Li2HgBr4 (I-4) / PBEsol0 / V/N: 28.2 Å³/atom
Cd2HgS2Te (Imm2, #44) / PET-MAD-S 1.6 (machine-learned potential) / V/N: 28.5 Å³/atom
CsRbBr2F12 (R-3m, #166) / r²SCAN / V/N: 17.3 Å³/atom
Mg3Y2Cu2 (Cmmm, #65) / PET-OMat-S (machine-learned potential) / V/N: 22.5 Å³/atom
Nb4WGe3 (I4/mcm, #140) / r²SCAN / V/N: 16.3 Å³/atom
HfPo (P63/mmc, #194) / WC / V/N: 25.0 Å³/atom; vs measured: volume = 23.95 Å³/atom (diffraction)
Pd4Ni4Sn3Ge (Cm, #8) / GGA-PBEsol / V/N: 14.9 Å³/atom
Au8Ag2InGa (C2/m, #12) / PET-MAD-S 1.6 (machine-learned potential) / V/N: 17.8 Å³/atom
NpN (Fm-3m, #225) / PET-OMat-S (machine-learned potential) / V/N: 14.3 Å³/atom
Co3NiCu10 (C2) / EAM (force field) / V/N: 11.6 Å³/atom
Ru2P3N (Pm, #6) / GGA-PBEsol / V/N: 12.9 Å³/atom
Hf6Ta2Si2GeC (C2, #5) / HSE / V/N: 17.1 Å³/atom
IrNi5Au2 (Immm, #71) / GGA-PBEsol / V/N: 12.6 Å³/atom
HgZn3STe3 (P3m1, #156) / SevenNet-0 (machine-learned potential) / V/N: 28.8 Å³/atom
TiMo3W2PtAl (Pm, #6) / r²SCAN / V/N: 15.5 Å³/atom
Mn2FeNi (I-4m2, #119) / SevenNet-l3i5 (machine-learned potential) (remark: doubtful: it relaxed to a cell whose proportions differ from the given one's by over 8%) / V/N: 11.2 Å³/atom